Simulation summary

Formula	Space group	Case	measured	Theory	Remark	Result
LiLaRu2O6	Imm2	-	-	optB88-vdW	-	average DOS within approximately ±0.2 eV of the Fermi level 0.757 states/eV per atom; spin polarisation in the vicinity of the Fermi level -6.08 %; maximum local spin moment 0.770 μB
LiCuIBr	P3m1	-	-	optB88-vdW	without LO-TO splitting	highest-frequency Γ mode without LO–TO splitting 292 cm^-1
fct iron platinum	-	-	volume = 13.70 Å³/atom (diffraction)	PBEsol	-	volume per atom 13.4 Å³ per atom
chromium tetraboride	Pnnm	-	-	rev-vdW-DF2	doubtful: it includes the strain energy of another functional's geometry	E_f -0.32 eV atom⁻¹
Na2MgSe2	Ibam	+1.2% uniaxial strain along [001]	-	PBEsol	-	calculated minimum direct band gap 2.079 eV
purple plague (AuAl2)	Fm-3m	+1.6% uniaxial strain along [001]	-	PBE	-	lowest Γ-point phonon frequency excluding acoustic modes (imaginary reported as negative) 216.3 cm^-1
La2TiO5	Pnma	-	-	r2SCAN	-	calculated minimum direct band gap 4.028 eV
t-tellurium	-	-	C33 = 70.8 GPa (trigonal, single crystal, 298 K), C44 = 32.7 GPa (trigonal, single crystal, 298 K), Poisson's ratio = 0.33 (hexagonal), longitudinal speed of sound = 2610 m/s, transverse speed of sound = 1.41 km/s (polycrystal, 98% dense, ultrasonic pulse-echo), Debye temperature = 152 K (calorimetric, handbook value)	PBE	-	elastic stiffness constant C33 63.58 GPa; elastic stiffness constant C44 29.19 GPa; Voigt-Reuss-Hill Poisson ratio ν_VRH 0.214; polycrystalline longitudinal sound velocity 2.587 km/s; transverse acoustic velocity vT in polycrystalline form 1.560 km/s; Debye temperature derived from elastic moduli 157.0 K
titanium aluminide	P4/nmm	+1% uniaxial strain along [110]	-	PBEsol	doubtful	strain-induced change in total energy 0.396 meV atom⁻¹
RhNiCu	P3m1	-	-	PBE	-	average DOS within approximately ±0.2 eV of the Fermi level 1.129 states/eV per atom; average Fermi velocity 3.084 10⁵ m/s; spin polarisation in the vicinity of the Fermi level -36.69 %; maximum local spin moment 0.714 μB
CoFe	Cmm2	-	CoFe (Pm-3m): saturation moment per atom = 2.5 μB (0 K)	PBEsol	-	net spin moment 2.11 Bohr magnetons per atom
ordered ZrSe0.75S0.25	Pm-3m	-	-	PW91	doubtful	average DOS within approximately ±0.2 eV of the Fermi level 0.807 states/eV per atom
LiCu2P2	I4/mmm	+2.4% uniaxial strain along [001]	unstrained LiCu2P2 (I4/mmm): volume = 14.43 Å³/atom (diffraction)	PET-OMat-S (machine-learned potential)	-	volume per atom 14.5 Å³ per atom
Mg2SnSiO6	R3	+1.2% uniaxial strain along [0001]	-	PBE	-	static εr 11.3
Sc2Cr5B2C2	Pbam	-	-	PBE	-	net spin moment 0.04 Bohr magnetons per atom
AlVSe4	I-4	+2.4% biaxial strain in the (001) plane	-	PET-OMAD-S+D3(BJ) (machine-learned potential)	-	volume per atom 23.9 Å³ per atom
ScNbCo2Bi2	R3m	-	-	PBEsol	-	electron effective mass 0.97 m₀
Mn2Cu3NiO6	C2/m	-	-	PBE+U	-	maximum local spin moment 3.830 μB
CsPbI3	P4/mbm	-	CsPbI3 (Pnma): volume = 44.39 Å³/atom (293 K, diffraction)	PET-MAD-S 1.6 (machine-learned potential)	-	volume per atom 49.2 Å³ per atom
Au9Ag2NiIn3	P3m1	-	-	PBE	-	average DOS within approximately ±0.4 eV of the Fermi level 0.431 states/eV per atom
MoPAs	Cmc21	+2.4% uniaxial strain along [100]	-	LDA	-	average DOS within approximately ±0.2 eV of the Fermi level 0.205 states/eV per atom
AlSb	R-3m	-	-	PBEsol	-	average DOS within approximately ±0.2 eV of the Fermi level 0.524 states/eV per atom; average Fermi velocity 13.46 10⁵ m/s
TiMn5Sn2	Amm2	+3% biaxial strain in the (100) plane	-	PBE	doubtful	longest Ti–neighbour distance in the first coordination sphere 3.132 Å; lattice strain Δd/d0 of the (100) planes -1.720 %
MoSSe	-	sheet	-	PBEsol	doubtful	electron effective mass 0.52 m₀